crystal & space group & case & experiment & theory & computed bandgap [eV] \\
\hline
cubic CsBr & Fm3̄m, no. 225 & in the CsI lattice & unstrained CsBr (Pm-3m): band gap = 7.3 eV & HSE06@PBE & 5.13 \\
cubic HgF₂ & Fm3̄m, no. 225 & under uniaxial strain of -1.6% in the [111] direction & - & HSE06@PBE & 2.90 \\
cubic RuS₂ & Pa3̄, no. 205 & in the RuSe₂ lattice & unstrained RuS2 (laurite, Pa-3): band gap = 1.4 eV (approximate value) & DFT-PBE & 0.60 \\
CsCl-type LiI & - & - & LiI (rock salt, Fm-3m): band gap = 6.1 eV (mostly low-temperature values) & DFT-PBEsol & 2.16 \\
cubic Al₄ZnMgO₈ & F4̄3m, no. 216 & - & - & HSE06@PBE & 6.38 \\
zinc-blende BAs & - & - & band gap = 1.8 eV (approximate value) & HSE06@PBE & 1.82 \\
trigonal CdSb₂O₆ & P3̄1m, no. 162 & - & optical gap = 3.48 eV (at an unstated temperature, from a diffuse-reflectance Tauc plot, on a powder) & HSE06@PBE & 3.32 \\
CsSbF6 & R-3 & - & - & revPBE & 5.42 \\
ScGa2AlN4 & P-4m2 & - & - & HSE03 & 3.30 \\
antifluorite Li2S & Fm-3m & +1.5% shear strain between [110] and [001] & - & revPBE & 3.57 \\
defect chalcopyrite Ga₂CdSe₄ & - & in the CdAl₂Se₄ lattice & unstrained Ga2CdSe4 (defect chalcopyrite, I-4): band gap = 2.43 eV (298 K) & PBEsol+D3(BJ) & 1.38 \\
cubic Nb₂WTa & F4̄3m, no. 216 & - & - & DFT-r2SCAN & 0.00 \\